Mg2Rh5B2Ge (P4/mbm): theory against experiment

Lattice constant c: calculated: DFT (r2SCAN) 2.908 Å | expt.: 2.906 Å (diffraction)
Volume: calculated: DFT (r2SCAN) 12.67 Å³/atom; DFT-PBE 12.94 Å³/atom | expt.: 12.61 Å³/atom (diffraction)
Lattice constant a: calculated: DFT (r2SCAN) 9.332 Å | expt.: 9.317 Å